crystal	space group	system	functional	atomic volume [Å³ per atom]	experimental value
C40 CrSi2	P6222	+2% uniaxial strain along [11-20]	PET-MAD-S 1.6 (machine-learned potential)	11.8	unstrained CrSi2 (P6422): volume 12.02 Å³/atom (diffraction)
corundum-type Mg4Ta2O9	-	at 3 GPa	HSE	10.6	Mg4Ta2O9 (P-3c1) at ambient pressure: volume 10.82 Å³/atom (diffraction)
Zn2In2GaGe	P1	+0.8% biaxial strain in the (001) plane	GGA-PBEsol	19.7	-
Mn2FeCoC4	I-4, #82	-2.4% uniaxial strain along [001]	MACE-MPA-0 (machine-learned potential)	9.2	-
WMo5N3	P3m1	-	r²SCAN	12.0	-
Ru3Co2	I4/mmm, #139	+2.4% uniaxial strain along [001]	PET-OMat-S (machine-learned potential)	12.8	-
MoTiS2Te2	P-6m2, #187	-	rev-vdW-DF2	21.6	-
ScAgZn6	P4/mmm, #123	-	r²SCAN	15.6	-
W2SSe3	Cm, #8	-	rev-vdW-DF2	20.0	-
Hf2Ni3CuGa2	P3m1, #156	+0.75% uniaxial strain along [0001]	GGA-PBEsol	14.1	-
TiAu4	Pnma	-0.75% biaxial strain in the (001) plane	r²SCAN	16.9	-
MnO	Cm	at 2 GPa	GGA-PBEsol	11.8	MnO (Fm-3m) at ambient pressure: volume 10.98 Å³/atom (diffraction)